BLYP run on CrB in Cmcm finished: spin magnetic moment of Cr = 0.00 Bohr magnetons
LAK run on Cr in Im-3m finished: spin magnetic moment of Cr = 2.75 Bohr magnetons [measured: ordered moment 0.6 μB (for Cr, bulk)]
GGA-PBEsol run on Cr5Ge3 in I4/mcm finished: spin magnetic moment of Cr = 0.00 Bohr magnetons
DFT-LDA run on spinel CdCr2S4 in Fd-3m finished: spin magnetic moment of Cr = 2.49 Bohr magnetons [measured: ordered moment 3 μB (normal cubic spinel, single crystal, for Cr, 2 K, SQUID magnetometry)]